| Compound | Symmetry | System | Theory | Remark | Result | experiment |
|---|---|---|---|---|---|---|
| tantalum ruthenium boride Ta3Ru5B2 | No. 127 | -1.2% strain applied along the [110] axis | PET-MAD-S 1.6 (machine-learned potential) | - | volume 13.2 Å3/atom | - |
| wurtzite CdSe | - | - | PBE0 | - | calculated E_gap 2.00 eV | band gap = 1.7 eV (300 K) |
| ordered AlAs0.5Sb0.5 | No. 115 | - | DFT-PBEsol | without LO-TO splitting | highest optical phonon frequency at Γ 356 cm⁻¹ | - |
| YGaSi | P-62m | - | DFT-PBEsol | - | electronic density of states near the Fermi level (within about 0.2 eV) 0.278 states/eV per atom | - |
| ordered Si0.5Sn0.5 | No. 221 | pressurized to 2 GPa | AM05 | doubtful: it includes the strain energy of another functional's geometry | relative enthalpy ΔH vs. the I-4m2 polymorph 75.64 meV/atom | - |
| Al3AsSb2 | No. 156 | - | DFT (LDA) | - | min. optical phonon freq. at Γ (imag. as negative) 48.30 cm⁻¹ | - |
| Ge2SeS | Pmc21 | - | rev-vdW-DF2 | - | volume 22.3 Å3/atom | - |
| tantalum tungsten carbide Ta2WC3 | No. 12 | - | DFT-PBEsol | - | min. optical phonon freq. at Γ (imag. as negative) 68.26 cm⁻¹ | - |
| Cl2HfP2Pt | No. 10 | - | MACE-MPA-0 (machine-learned potential) | - | min. optical phonon freq. at Γ (imag. as negative) -172.1 cm⁻¹ | - |
| TiPdGe | P4/nmm | - | LAK | doubtful: it includes the strain energy of another functional's geometry | E_form -0.29 eV/atom | - |
| rhodium gallium arsenide Rh5Ga2As | No. 55 | - | DFT-r2SCAN | - | electronic density of states near the Fermi level (within about 0.4 eV) 0.518 states/eV per atom | - |
| PbZrO3 | Amm2 | -1.5% uniaxial strain along [010] | DFT-PBE | - | calculated E_gap 2.66 eV | - |
| 21R-CSi | No. 160 | (0001) biaxial strain, ε = +1.2% | DFT-PBE | - | volume 10.7 Å3/atom | unstrained CSi (P3m1): volume = 10.34 Å³/atom (diffraction) |
| zircon-type LuO4P | No. 141 | - | DFT-PBEsol | - | structural energy difference relative to the P6222 form -63.70 meV/atom | - |
| MgSnN2 | I-42d | - | DFT-PBEsol | - | c13 111.6 GPa; c33 173.1 GPa; c44 95.91 GPa; VRH Poisson's ratio 0.301; isotropic aggregate V_P 6.390 km s⁻¹; polycrystalline transverse sound velocity 3.412 km s⁻¹ | - |
| PtPd3 intermetallic | No. 166 | - | DFT-PBEsol | - | calculated E_gap 0.00 eV | - |
| pyrite-type RuSe2 | - | - | r2SCAN+D3(BJ)-ATM | - | calculated lowest direct bandgap 0.806 eV | - |
| PtSe2 | - | sheet | RPBE | - | ionization potential (IP) 5.55 eV | - |
| scandium yttrium nitride Sc2YN3 | No. 164 | (0001) biaxial strain, ε = +0.5% | PET-OMat-S (machine-learned potential) | - | volume 12.7 Å3/atom | - |
| TaVO4 | P21/c | - | DFT-PBEsol | - | electronic density of states near the Fermi level (within about 0.4 eV) 0.367 states/eV per atom; spin polarization P close to the Fermi level 89.77 % | - |
| SrZrNi2Ga2 | Imm2 | at 0.5 GPa | DFT-PBE | - | length of lattice vector a 3.877 Å; unit cell dimension b 8.060 Å; c-axis lattice parameter 7.335 Å; ρ 6.312 g cm⁻³; avg. NN distance r_NN 2.589 Å; mean distance d_avg of the 2 nearest atoms from the Ni site 2.470 Å | - |
| hafnium titanium vanadium nitride HfTiVN3 | No. 156 | (11-20) biaxial strain, ε = +1.6% | SevenNet-l3i5 (machine-learned potential) | - | volume 10.1 Å3/atom | - |
| cadmium lithium germanide Cd2LiGe | No. 216 | pressurized to 4.5 GPa | r2SCAN+D3(BJ) | - | electronic density of states near the Fermi level (within about 0.2 eV) 0.333 states/eV per atom; Fermi velocity averaged over the Fermi surface 10.12 10⁵ m/s | - |
| copper gallium oxide CuGaO2 | No. 156 | - | PBE+D3(BJ) | - | electronic density of states near the Fermi level (within about 0.4 eV) 0.385 states/eV per atom; spin polarization P close to the Fermi level -20.53 %; max. atomic spin moment m_s 0.283 μB | - |
| ordered Si0.5Ge0.5C | No. 187 | (10-10) biaxial strain, ε_∥ = -2.25%, ε_⊥ = 0 | rev-vdW-DF2 | without LO-TO splitting | highest optical phonon frequency at Γ 955 cm⁻¹ | - |
| ordered Ge0.125Si0.875 | No. 215 | -1% strain applied along the [111] axis | DFT-PBE | - | calculated E_gap 0.33 eV | - |
| bismuth iridium niobium sulfide BiIr2NbS8 | No. 31 | - | optB88-vdW | doubtful: it includes the strain energy of another functional's geometry | E_form -0.61 eV/atom | - |
| MoS2Se2W | No. 187 | (0001) biaxial strain, ε = +2.4% | optB86b-vdW | - | strain energy E_s 16.29 meV/atom; direction-averaged in-plane stress σ_ip (positive for tension) 5.536 GPa | - |
| B5N6Sb | No. 155 | - | DFT (LDA) | doubtful | electronic density of states near the Fermi level (within about 0.4 eV) 0.356 states/eV per atom | - |
| lead oxide PbO | - | two-dimensional structure | WC | - | effective mass of electrons 0.38 m_0 | - |
| 3R-WS2 | R3m | - | PET-OMAD-S+D3(BJ) (machine-learned potential) | - | volume 16.5 Å3/atom | volume = 17.74 Å³/atom (diffraction) |
| WTi3N4 | P-3m1 | - | PET-OMAD-S (machine-learned potential) | - | Hill-averaged shear modulus G_H 173.0 GPa; E_Hill 431.3 GPa; c11 490.1 GPa; c12 139.9 GPa; c13 168.3 GPa; c33 648.1 GPa | - |